Simulation summary

formula	symmetry	system	functional	result	lab value
cubic HfOSe	P2₁3, cubic	temperature: 300	Boltzmann equation in PET-MAD, on a structure that the potential relaxed and DFT didn't	mean lattice thermal conductivity at 300 K by the Boltzmann equation in a learned potential 7.13 W/(m K); lattice thermal conductivity in its best direction at 300 K by the Boltzmann equation in a learned potential 7.13 W/(m K); lattice thermal conductivity in its worst direction at 300 K by the Boltzmann equation in a learned potential 7.13 W/(m K); ratio of the best direction's lattice thermal conductivity to the worst's at 300 K by the Boltzmann equation in a learned potential 1.00; mean lattice thermal conductivity with one isotope of each element at 300 K by the Boltzmann equation in a learned potential 7.29 W/(m K); mean width of the phonons, as a share of their frequency, at 300 K by the Boltzmann equation in a learned potential 0.69 %	-
rhombohedral PrN	R3m, rhombohedral	-	optB86b-vdW	volume 18 Å³/atom	PrN (Fm-3m): volume 17.12 Å³/atom (diffraction)
AlVO4	I41md	-	r²SCAN	density 4.24 g/cm³; energy above competing phases 90 meV/atom; cohesive energy 6.03 eV/atom	-
orthorhombic TiGe₂O₆	Pnnm, orthorhombic	(110) slab	r²SCAN	surface energy 1.2 J/m2	-
orthorhombic CsDySb₂TeSe₄	Pnma, orthorhombic	-	r2SCAN+rVV10	shear modulus 14 GPa; Young's modulus 36 GPa	-
tetragonal ZnMn₃O₄	I-42m, tetragonal	-	r2SCAN+U	largest atomic moment 3.99 μB; magnetisation 0.00 T; lead of parallel spins over the best other order -129 meV per magnetic atom	-
rhombohedral CuSiPS	R3m, rhombohedral	(11-20) slab	r2SCAN+rVV10	surface energy 0.8 J/m2	-
triclinic Bi₈Zr₃Ti₅O₂₈	P1, triclinic	(011) slab	r²SCAN	surface energy 0.9 J/m2	-
orthorhombic AgCu₃O₂	Cmce, orthorhombic	-	r2SCAN+U	formation energy -0.5 eV/atom	-
trigonal SnGe₂Si₃	P-3m1, trigonal	-	r²SCAN	bulk modulus 75 GPa	-
Mo3Sb5Te2	I4/mmm	-	r2SCAN+rVV10	density 8.67 g/cm³; energy above competing phases -15 meV/atom; cohesive energy 3.86 eV/atom	-
tetragonal HfZr₃O₈	I-42m, tetragonal	-	r²SCAN	lattice thermal conductivity along a at 300 K by the Boltzmann equation in r2SCAN 3.79 W/(m K); lattice thermal conductivity along b at 300 K by the Boltzmann equation in r2SCAN 3.79 W/(m K); lattice thermal conductivity along c at 300 K by the Boltzmann equation in r2SCAN 3.03 W/(m K); free path beyond which half of the heat is carried at 300 K by the Boltzmann equation in r2SCAN 1.5 nm; mean lattice thermal conductivity with one isotope of each element at 300 K by the Boltzmann equation in r2SCAN 3.54 W/(m K); share of the heat-carrying phonons' scattering that is by four-phonon collisions at 300 K by the Boltzmann equation in r2SCAN 12.8 %	-